DFT results

[GFN1-xTB (tight binding)] In5Al2P2As5 (R3m): mean atomic volume = 25.4 Å³/atom
[PET-OMat-S (machine-learned potential)] BiOBr (Pnma): mean atomic volume = 23.2 Å³/atom [experimental value: BiOBr (P4/nmm): volume = 20.64 Å³/atom (diffraction)]
[PET-OMat-S (machine-learned potential)] ZrAg (Pm-3m): mean atomic volume = 20.5 Å³/atom [experimental value: ZrAg (P4/nmm): volume = 19.85 Å³/atom (diffraction)]
[DFT (r2SCAN)] PdNi3GeSi (P3m1): mean atomic volume = 12.0 Å³/atom
[PET-OMat-S (machine-learned potential)] Zn5S4Se (R3m), at 12 GPa: mean atomic volume = 18.2 Å³/atom
[PBE+D3] Se (P3121), +2% uniaxial strain along [0001]: mean atomic volume = 25.7 Å³/atom [experimental value: unstrained Se (P3121): volume = 26.10 Å³/atom (diffraction)]
[PET-OMat-S (machine-learned potential)] tetragonal BaO2 (I4/mmm), +1.5% axial strain in the [110] direction: mean atomic volume = 17.4 Å³/atom [experimental value: unstrained BaO2 (I4/mmm): volume = 16.52 Å³/atom (diffraction)]
[PBE+D4] body-centered cubic Na: mean atomic volume = 36.3 Å³/atom [experimental value: volume = 37.71 Å³/atom (5 K, diffraction)]
[DFT (r2SCAN)] Mg5ZnSe6 (P4/mmm): mean atomic volume = 20.2 Å³/atom
[PET-MAD-S 1.6 (machine-learned potential)] CsGaF4 (I-4m2): mean atomic volume = 19.8 Å³/atom
[DFT (PBEsol)] Pt4TiSi3 (Pm), -2.4% biaxial strain in the (010) plane: mean atomic volume = 15.2 Å³/atom
[PET-OMat-S (machine-learned potential)] InAlO3 (R3c): mean atomic volume = 10.5 Å³/atom
[DFT (r2SCAN)] HfCo5NiGe6 (Cmm2), pressurized to 15 GPa: mean atomic volume = 12.0 Å³/atom
[PET-OMat-S (machine-learned potential)] Li2VCrO4 (C2/m): mean atomic volume = 9.3 Å³/atom
[PET-MAD-S 1.6 (machine-learned potential)] HfZr2TiN4 (C2/m), +1% axial strain in the [001] direction: mean atomic volume = 11.5 Å³/atom
[PBE+D3(BJ)] GaGeSiO6 (P2): mean atomic volume = 16.6 Å³/atom
[rev-vdW-DF2] WSnTe4 (P3m1): mean atomic volume = 28.5 Å³/atom
[DFT (r2SCAN)] In7PAs6 (R3): mean atomic volume = 28.1 Å³/atom
[DFT (PBEsol)] BaPb (Cmcm): mean atomic volume = 40.3 Å³/atom
[WC] TaO2H (P42/mmc), pressurized to 4.5 GPa: mean atomic volume = 13.8 Å³/atom
[DFT-LDA] NbMoRuCo (Pmmm), -0.5% (100) biaxial strain: mean atomic volume = 13.7 Å³/atom
[DFT (PBEsol)] NbV3C2N2 (Pmm2): mean atomic volume = 9.3 Å³/atom
[PET-MAD-S 1.6 (machine-learned potential)] ScNaF4 (R-3m), +1.6% axial strain in the [0001] direction: mean atomic volume = 12.2 Å³/atom [experimental value: unstrained ScNaF4 (P31): volume = 12.50 Å³/atom (293 K, diffraction)]
[rigid-ion Morse (force field)] BaCaTi2O6 (Pm) (remark: doubtful): mean atomic volume = 12.1 Å³/atom